the potassium aluminum indium telluride K2AlInTe4 (space group I-42m) was studied in DFT-LDA, where its lowest zone-center optical phonon frequency (negative if imaginary) equals 53.81 cm^-1.
spinel MgTi2O4 was studied in WC, where its average DOS within approximately ±0.4 eV of the Fermi level equals 0.581 states/eV per atom.
Within r2SCAN meta-GGA, CdGaSbSe (space group R3m) (same cell size and shape as CdGaAsSe) is found to have an average nearest-neighbor distance of 2.471 Å and an avg. NN distance at the Sb site (4 neighbors) of 2.569 Å.
MgIn2Se2Te2 (space group C2) was studied in AM05, where its volume per atom equals 32.2 Å³ per atom.
Ta3Rh (space group Fm-3m) was studied in HSE06 hybrid DFT, where its lowest zone-center optical phonon frequency (negative if imaginary) equals 154.4 cm^-1.
Within DFT (PBEsol), Sr2Ca4TeSe5 (space group C2) is found to have a longitudinal wave velocity of the polycrystalline aggregate of 4.528 km/s, a transverse elastic wave velocity in the polycrystal of 2.667 km/s and a θ_D from elastic constants of 290.6 K.
Within r2SCAN meta-GGA, Ga7P3As3Sb (space group R3m) (+2.4% [0001] uniaxial strain) is found to have an energy relative to the unstrained structure of 5.774 meV atom⁻¹ and a σ (uniaxial, tension positive) of 3.387 GPa.
ScLiTe2 (space group R3m) was studied in HSE06 hybrid DFT, where its volume per atom equals 28.6 Å³ per atom.
Zn2InPN4 (space group I-4) was studied in DFT (PBEsol), where its single-crystal elastic constant C33 equals 255.3 GPa, its single-crystal elastic constant C44 equals 115.6 GPa, its Poisson's ratio from the Hill-averaged bulk and shear moduli equals 0.295, its longitudinal wave velocity of the polycrystalline aggregate equals 6.920 km/s, its transverse elastic wave velocity in the polycrystal equals 3.731 km/s and its θ_D from elastic constants equals 550.2 K.
CdAsS2Br (space group C2/m) was studied in AM05, where its electron band mass equals 0.36 mₑ.
Within MACE-MPA-0 (machine-learned potential), BaAg4Sb2 (space group R-3m) (remark: without LO-TO splitting) is found to have an ω_max(Γ) of 123 cm^-1.
dinickel silicide (space group P4/nmm) was studied in DFT (PBEsol), where its e-ph resistivity at 300 K (I ∥ ab) equals 17.29 μΩ-cm, its phonon-limited resistivity along the c axis at 300 K equals 22.98 μΩ-cm, its λ equals 0.166 and its electronic mean free path at T = 300 K equals 15.23 nm. In the lab, Ni2Si (orthorhombic, Pnma) shows a resistivity of 25 μΩ cm (approximate).
Within PET-OMat-S (machine-learned potential), the gallium aluminum arsenide Ga2AlAs3 (space group P3m1) (+2.4% biaxial strain parallel to (0001)) is found to have a volume per atom of 24.7 Å³ per atom.
Within r2SCAN meta-GGA, NbMoW2 (space group P4/mmm) is found to have an average DOS within approximately ±0.4 eV of the Fermi level of 0.408 states/eV per atom, an ω_max(Γ) of the simulation cell of 271.3 cm^-1 and an enthalpy of mixing ΔH_mix from the P4/mmm end members NbW3 and NbMo3 of 16.34 meV atom⁻¹.
the rubidium lanthanum bismuth sulfide Rb2LaBiS4 (space group P2/m) (at a pressure of 4 GPa) was studied in DFT (PBEsol), where its lowest zone-center optical phonon frequency (negative if imaginary) equals 52.82 cm^-1.
BaCuP (space group P63/mmc) was studied in HSEsol, where its lowest zone-center optical phonon frequency (negative if imaginary) equals 73.60 cm^-1.
Pb2Cd2S3Te (space group Pm) was studied in r2SCAN meta-GGA, where its E_form equals -0.60 eV atom⁻¹.
Within rVV10, Mg4BrClI6 (space group Cm) is found to have a bulk modulus B_0 of 19 GPa.
the Ta-Ir-Cu compound Ta3Ir4Cu (space group Pmmm) was studied in r2SCAN meta-GGA (remark: without LO-TO splitting), where its ω_max(Γ) equals 195 cm^-1.
orthorhombic LaScO3 (space group Pnma) was studied in G0W0+BSE, where its n at 589 nm including e–h interaction equals 2.077. As measured, LaScO3 (Pnma) has a refractive index of 2.15 (film, ellipsometry at 400 nm).
Within HSEsol+SOC, the lanthanum zirconium nickel germanide LaZrNi2Ge2 (space group P-3m1) is found to have an average DOS within approximately ±0.2 eV of the Fermi level of 0.346 states/eV per atom.
Within r2SCAN meta-GGA, the sodium platinum sulfide Na2PtS2 (space group Immm) is found to have a direction-averaged hole mass m_h (harmonic mean) of 1.130 mₑ.
Within HSE06 hybrid DFT, the Mn-Ru-Pd-Al compound MnRuPdAl (space group F-43m) (remark: not the ground state) is found to have a bulk modulus B_0 of 173 GPa.
the Ta-Ni-Pt compound Ta6NiPt (space group Pm-3) was studied in HSE06 hybrid DFT, where its isotropic shear modulus μ (Hill approximation) equals 110.0 GPa, its Young's modulus (Voigt–Reuss–Hill average) equals 284.6 GPa, its ω_max(Γ) of the simulation cell equals 278.9 cm^-1, its enthalpy of mixing ΔH_mix from the Pm-3n end members Ta3Pt and Ta3Ni equals -3.425 meV atom⁻¹, its Poisson's ratio from the Hill-averaged bulk and shear moduli equals 0.294 and its longitudinal wave velocity of the polycrystalline aggregate equals 4.762 km/s.
Within DFT (PBEsol), the magnesium scandium nitride Mg2Sc6N (space group Fm-3m) is found to have an isotropic shear modulus μ (Hill approximation) of 41.74 GPa, a Young's modulus (Voigt–Reuss–Hill average) of 103.2 GPa, a single-crystal elastic constant C11 of 96.70 GPa, a single-crystal elastic constant C12 of 49.40 GPa, a single-crystal elastic constant C44 of 61.04 GPa and a Poisson's ratio from the Hill-averaged bulk and shear moduli of 0.236.
the Mg-Y-Rh compound MgY2Rh2 (space group Immm) (at a pressure of 6 GPa) was studied in HSE06 hybrid DFT (remark: without LO-TO splitting), where its ω_max(Γ) equals 352 cm^-1.
Within PET-OMat-S (machine-learned potential), the Sr-Gd-Zn-Ga compound SrGdZn2Ga2 (space group P-3m1) is found to have a lowest zone-center optical phonon frequency (negative if imaginary) of 75.23 cm^-1.
Within PET-OMAD-S (machine-learned potential), the strontium silver rhodium hydride SrAgRhH6 (space group F-43m) is found to have an E_form of -0.34 eV atom⁻¹.
SnGeSi6 (space group P3m1) was studied in r²SCAN+SOC, where its average DOS within approximately ±0.2 eV of the Fermi level equals 0.055 states/eV per atom.
the zirconium arsenide Zr2As (space group I4/mmm) was studied in DFT (PBEsol) (remark: without LO-TO splitting), where its ω_max(Γ) equals 278 cm^-1.
Within r2SCAN meta-GGA, YRhCoP2 (space group I-4m2) (remark: not the ground state) is found to have a volume per atom of 14.8 Å³ per atom.
Within DFT (PBEsol), AgCd2AlS4 (space group I-42m) is found to have a bulk modulus B_0 of 67 GPa.